{"formula": "Y2C electride", "sg": "R-3m", "case": "+0.8% biaxial strain in the (0001) plane", "xc": "r2SCAN meta-GGA", "lattice constant a [Å]": 3.647, "lattice constant c [Å]": 18.33, "density [g/cm³]": 4.478, "mean distance to the nearest neighbour [Å]": 2.497, "shortest distance from C to its first shell of neighbours [Å]": 2.497, "longest distance from C to its first shell of neighbours [Å]": 2.497, "lab value": "unstrained Y2C (anti-CdCl2 type, R-3m): a = 3.617, c = 17.96 Å"}
{"formula": "tetragonal BaO2", "sg": "I4/mmm", "xc": "HSE06 hybrid DFT", "lattice constant a [Å]": 3.805, "lattice constant c [Å]": 6.857, "density [g/cm³]": 5.666, "mean distance to the nearest neighbour [Å]": 1.877, "shortest distance from Ba to its first shell of neighbours [Å]": 2.694, "longest distance from Ba to its first shell of neighbours [Å]": 2.789, "lab value": "a = 3.815, c = 6.851 Å (tetragonal CaC2 type, 298 K), density = 5.43 g/cm³ (tetragonal)"}
{"formula": "Sn2Pt2S7Te", "sg": "Cm", "xc": "HSE06 hybrid DFT", "lattice constant a [Å]": 12.48, "lattice constant b [Å]": 7.305, "lattice constant c [Å]": 7.360, "density [g/cm³]": 5.858, "mean distance to the nearest neighbour [Å]": 2.434, "β of the conventional cell [°]": 124.1}
{"formula": "Ta6C5", "sg": "C2/m", "xc": "r2SCAN meta-GGA", "lattice constant a [Å]": 5.445, "lattice constant b [Å]": 9.443, "lattice constant c [Å]": 5.440, "density [g/cm³]": 14.45, "mean distance to the nearest neighbour [Å]": 2.154, "β of the conventional cell [°]": 109.7}
{"formula": "Li2TlGaTe4", "sg": "I-4", "case": "-2% uniaxial strain along [001]", "xc": "r2SCAN meta-GGA", "lattice constant a [Å]": 6.495, "lattice constant c [Å]": 12.19, "density [g/cm³]": 5.155, "mean distance to the nearest neighbour [Å]": 2.692, "shortest distance from Te to its first shell of neighbours [Å]": 2.626, "longest distance from Te to its first shell of neighbours [Å]": 2.872}
{"formula": "Ca4Pt2FeNiN2", "sg": "I4/mmm", "case": "-1.6% biaxial strain in the (001) plane", "xc": "r2SCAN meta-GGA", "lattice constant a [Å]": 6.901, "lattice constant c [Å]": 7.212, "density [g/cm³]": 6.701, "mean distance to the nearest neighbour [Å]": 2.304, "shortest distance from N to its first shell of neighbours [Å]": 1.803, "longest distance from N to its first shell of neighbours [Å]": 1.803}
{"formula": "IrPtSn4", "sg": "P4/mmm", "case": "-1.6% biaxial strain in the (001) plane", "xc": "r2SCAN meta-GGA", "lattice constant a [Å]": 4.465, "lattice constant c [Å]": 6.526, "density [g/cm³]": 11.00, "mean distance to the nearest neighbour [Å]": 2.754, "shortest distance from Ir to its first shell of neighbours [Å]": 2.748, "longest distance from Ir to its first shell of neighbours [Å]": 2.748}
{"formula": "NbAs", "sg": "I41md", "case": "+2% biaxial strain in the (110) plane", "xc": "r2SCAN meta-GGA", "lattice constant a [Å]": 3.477, "lattice constant c [Å]": 12.02, "density [g/cm³]": 7.673, "mean distance to the nearest neighbour [Å]": 2.622, "shortest distance from As to its first shell of neighbours [Å]": 2.622, "longest distance from As to its first shell of neighbours [Å]": 2.686, "lab value": "unstrained NbAs (I41md): a = 3.453, c = 11.672 Å; unstrained NbAs (tetragonal, I41md): density = 7.93 g/cm³"}
{"formula": "Ni2CuAl", "sg": "Fmmm", "xc": "r2SCAN meta-GGA", "lattice constant a [Å]": 5.284, "lattice constant b [Å]": 5.287, "lattice constant c [Å]": 6.443, "density [g/cm³]": 7.673, "mean distance to the nearest neighbour [Å]": 2.467, "mean distance from Cu to its 12 nearest neighbours [Å]": 2.526}
{"formula": "Sb2O5", "sg": "Fdd2", "case": "+1% biaxial strain in the (001) plane", "xc": "r2SCAN meta-GGA", "lattice constant a [Å]": 9.116, "lattice constant b [Å]": 18.44, "density [g/cm³]": 5.300, "mean distance to the nearest neighbour [Å]": 1.915, "shortest distance from Sb to its first shell of neighbours [Å]": 1.907, "longest distance from Sb to its first shell of neighbours [Å]": 1.980, "lab value": "unstrained Sb2O5 (C2/c): density = 6.7 g/cm³"}
{"formula": "SiGe", "sg": "Cm", "case": "at 3 GPa", "xc": "r2SCAN meta-GGA", "lattice constant a [Å]": 12.87, "lattice constant b [Å]": 3.881, "lattice constant c [Å]": 5.489, "density [g/cm³]": 4.046, "mean distance to the nearest neighbour [Å]": 2.355, "mean distance from the Ge site to its 4 nearest neighbours [Å]": 2.396}
{"formula": "ScZn2SbO6", "sg": "R3", "xc": "r2SCAN meta-GGA", "lattice constant a [Å]": 5.230, "lattice constant c [Å]": 14.04, "density [g/cm³]": 5.894, "mean distance to the nearest neighbour [Å]": 1.990, "shortest distance from Sc to its first shell of neighbours [Å]": 2.066, "longest distance from Sc to its first shell of neighbours [Å]": 2.158}
{"formula": "In2SeI4", "sg": "I4/mmm", "xc": "HSE06 hybrid DFT", "lattice constant a [Å]": 8.112, "lattice constant c [Å]": 9.046, "density [g/cm³]": 4.553, "mean distance to the nearest neighbour [Å]": 3.040}
{"formula": "InAlSTe", "sg": "Pm", "case": "-0.5% biaxial strain in the (001) plane", "xc": "DFT (PBEsol)", "lattice constant a [Å]": 4.665, "lattice constant b [Å]": 4.019, "lattice constant c [Å]": 10.80, "density [g/cm³]": 4.943, "mean distance to the nearest neighbour [Å]": 2.546, "shortest distance from Al to its first shell of neighbours [Å]": 2.305}
{"formula": "Ga3AlP4", "sg": "P-4m2", "case": "-1.5% biaxial strain in the (001) plane", "xc": "r2SCAN meta-GGA", "lattice constant a [Å]": 3.803, "lattice constant c [Å]": 11.04, "density [g/cm³]": 3.745, "mean distance to the nearest neighbour [Å]": 2.349, "shortest distance from P to its first shell of neighbours [Å]": 2.347, "longest distance from P to its first shell of neighbours [Å]": 2.351}
{"formula": "Sn2Sb2Se5", "sg": "Cm", "xc": "r2SCAN meta-GGA", "lattice constant a [Å]": 13.23, "lattice constant b [Å]": 5.858, "lattice constant c [Å]": 9.330, "density [g/cm³]": 5.625, "mean distance to the nearest neighbour [Å]": 2.760, "β of the conventional cell [°]": 134.4}